DFT results

MnAu₅ (space group P-62m), at 9 GPa by PBEsol (remark: without LO-TO splitting) → highest zone-center phonon frequency 195 cm⁻¹
2H-NbS2 (space group P63/mmc), -1.2% biaxial strain in the (0001) plane by HSE06+D3(BJ) → computed band gap 0.0 eV [lab value: unstrained NbS2 (P63/mmc): band gap = 0 eV (a metal, no gap)]